Calculated properties

At the HSE level, CsAlI4 in I41/a shows a calculated Eg of 4.21 eV.
According to rev-vdW-DF2, LaGe2SbSe6 in R3, No. 146 has a crystallographic density Dx of 5.13 g cm⁻³ and a decomposition energy (negative if stable) of 83 meV per atom.
Experiment gives Nb5Si3 (I4/mcm) a volume of 16.03 Å³/atom (diffraction). At the r²SCAN level, Nb5Si3 in P63/mcm shows a cell volume per atom of 16.2 Å3/atom.
At the r²SCAN level, KAlO2 in I-42d, No. 122 shows a crystallographic density Dx of 2.84 g cm⁻³, a decomposition energy (negative if stable) of -146 meV per atom and an atomization energy per atom of 5.34 eV per atom.
At the PBEsol+DMFT at 600 K, paramagnetic level, SrCrTeO6 in C2, No. 5 (double counting: following, kelvin: 600) shows an Eg (DMFT, paramagnetic) of 0.0 eV, a maximum single-axis long-lived local moment of the paramagnetic phase from DMFT of 2.0 μB and a largest equal-time local moment along one axis in DMFT of 2.33 μB.
According to r²SCAN, Bi2O3 in Cmc21 has a net magnetic moment μ of 0.00 μB per atom.
According to r²SCAN, K2Na3TlO4 in Ibam, No. 72 has a cell volume per atom of 19.8 Å3/atom.
At the HSE level, Cs2CdI2Cl4 in P4/mmm, No. 123 shows a calculated Eg of 2.58 eV.
At the r²SCAN+rVV10 level, RbBeP in P4/nmm, No. 129 shows a cell volume per atom of 21.0 Å3/atom.
According to r²SCAN+D4, SbOCl2 in P-1 has a cell volume per atom of 24.3 Å3/atom.
At the r²SCAN+rVV10 level, Lu2CSe in P63/mmc shows a crystallographic density Dx of 9.97 g cm⁻³, an atomization energy per atom of 6.33 eV per atom and a DOS(EF) of 0.03 per eV per atom.
According to r²SCANh, Mg2SbN3 in P42/mnm, No. 136 has a cell volume per atom of 14.0 Å3/atom.
According to r²SCAN+rVV10, Rb2MgSnO4 in Pnnm has a net magnetic moment μ of 0.00 μB per atom.
At the vdW-DF-cx level, Mg(BF4)2 in P-3m1 shows an E_exf of 19.6 meV Å⁻².
At the r²SCAN level, SrPtAl in Pnma, No. 62 shows a cell volume per atom of 22.8 Å3/atom.
According to r²SCAN, Cu4NiO5 in Pmmn, No. 59 has a largest atomic magnetic moment of 1.57 μB, a saturation magnetic polarisation Js of 0.00 T and an energy of the lowest non-ferromagnetic order relative to the ferromagnetic state of -94 meV per magnetic atom.
At the r²SCAN level, Ni3MnFe2O8 in R-3m, No. 166 shows a heat of formation of -1.59 eV per atom.
According to r²SCAN, HfNi4Al8 in I4/mmm has a calculated Eg of 0.00 eV.
At the r²SCAN+rVV10 level, MgSiF6·2H2O in P-1, No. 2 shows a calculated difference between the minimum direct gap and the fundamental band gap of the freestanding monolayer of 0.07 eV, an IP of the freestanding monolayer of 8.76 eV, a ΔE_vac across an isolated layer of 0.00 eV, a calculated band gap increase from bulk to freestanding monolayer of 0.89 eV and a 2D magnetization M2D of a freestanding layer of 0 μB per nm².
At the r²SCAN level, Pd3Sb in I4/mmm, No. 139 shows a cell volume per atom of 16.3 Å3/atom.
According to GGA-PBE, MnZn2As2 in P-3m1, No. 164 has a net magnetic moment μ of 0.00 μB per atom.
At the r²SCAN level, Pb2Os(CN)4 in I4/mmm shows a net magnetic moment μ of 0.00 μB per atom.
At the GGA-PBE level, Li2ScCu2Al in P3m1, No. 156 (NM calculation) shows a cell volume per atom of 15.7 Å3/atom.
According to r²SCAN, PbPt2O6 in Pmn21 (no spin) has a crystallographic density Dx of 9.87 g cm⁻³ and an atomization energy per atom of 4.16 eV per atom.